{"compound": "Cl5MoORb2", "space_group": "I4mm, #107", "system": "(110) in-plane biaxial strain of -1%", "method": "PBEsol", "remark": "doubtful", "mean electron mass [electron masses]": 1.68}
{"compound": "Au5LaS4", "space_group": "P-1", "method": "r2SCAN", "mean electron mass [electron masses]": 0.37}
{"compound": "CaFO", "space_group": "C2/m, #12", "system": "(001) in-plane biaxial strain of +3.6%", "method": "LDA", "mean electron mass [electron masses]": 1.09}
{"compound": "HgMnF6", "space_group": "C2/m", "method": "LDA", "mean electron mass [electron masses]": 1.45}
{"compound": "AlSiTe3", "space_group": "C2/m, #12", "method": "AK13", "mean electron mass [electron masses]": 0.65}
{"compound": "Cs2F6LiN", "space_group": "Fm-3m, #225", "system": "6 GPa", "method": "r2SCAN", "mean electron mass [electron masses]": 1.87}
{"compound": "AuCs2H5", "space_group": "I4mm, #107", "system": "biaxially strained by -3% in the (001) plane, cell otherwise fixed", "method": "optB88-vdW", "mean electron mass [electron masses]": 0.64}
{"compound": "Hg2MgTe6Zn3", "space_group": "P3m1, #156", "method": "r2SCAN", "mean electron mass [electron masses]": 0.07}
{"compound": "C3H12AlN", "space_group": "R3m, #160", "system": "3 GPa", "method": "rVV10", "remark": "doubtful", "mean electron mass [electron masses]": 1.85}
{"compound": "S6SrW2", "space_group": "C2/m, #12", "method": "r2SCAN", "mean electron mass [electron masses]": 0.59}
{"compound": "C3H3IO2", "space_group": "Cmce, #64", "system": "0.5 GPa", "method": "vdW-DF-cx", "mean electron mass [electron masses]": 2.01}
{"compound": "Ga2GeO6Zn", "space_group": "R3, #146", "method": "PBEsol", "mean electron mass [electron masses]": 0.22}
{"compound": "CdHgTe4Zn2", "space_group": "Pm, #6", "system": "(001) in-plane biaxial strain of +2.4%", "method": "r2SCAN", "mean electron mass [electron masses]": 0.07}
{"compound": "C4F6", "space_group": "R-3m, #166", "method": "r2SCAN", "remark": "doubtful", "mean electron mass [electron masses]": 8.50}
{"compound": "CdH10K6Zn", "space_group": "I-42m, #121", "system": "(001) in-plane biaxial strain of +1%", "method": "r2SCAN", "mean electron mass [electron masses]": 0.62}
{"compound": "C6H4BCl3N2Se", "space_group": "C2/m, #12", "method": "r²SCAN+D3(BJ)", "mean electron mass [electron masses]": 2.82}
{"compound": "Y3NbO7", "space_group": "Cmcm", "system": "+0.8% biaxial strain in the (001) plane", "method": "r2SCAN", "remark": "doubtful", "mean electron mass [electron masses]": 1.64}
{"compound": "Ba2O6SnZr", "space_group": "P4/mmm, #123", "method": "r²SCAN+rVV10", "mean electron mass [electron masses]": 0.40}
{"compound": "S2Sn", "space_group": "Fd-3m, #227", "system": "under +2.4% shear between [001] and [110]", "method": "HSE06", "mean electron mass [electron masses]": 0.41}
{"compound": "B4CCl6O", "space_group": "R3m, #160", "system": "under +4.5% shear between [11-20] and [0001]", "method": "LDA", "remark": "doubtful: the result may have an error that comes from the set-up or the analysis", "mean electron mass [electron masses]": 1.93}
{"compound": "Cs3Se3TaTe", "space_group": "Cmc21, #36", "method": "PBEsol", "mean electron mass [electron masses]": 0.96}
{"compound": "AlBr4Ga3S4", "space_group": "Cm, #8", "method": "r2SCAN", "mean electron mass [electron masses]": 0.41}
{"compound": "LaMg2O6Ta", "space_group": "R-3, #148", "system": "under uniaxial strain of +3% in the [11-20] direction, other dimensions fixed", "method": "HSE06", "mean electron mass [electron masses]": 0.84}
{"compound": "SeZn", "space_group": "P42/mnm, #136", "system": "(100) in-plane biaxial strain of +1.5%", "method": "r2SCAN", "mean electron mass [electron masses]": 0.14, "measured": "unstrained SeZn (F-43m): electron mass = 0.13 m_e"}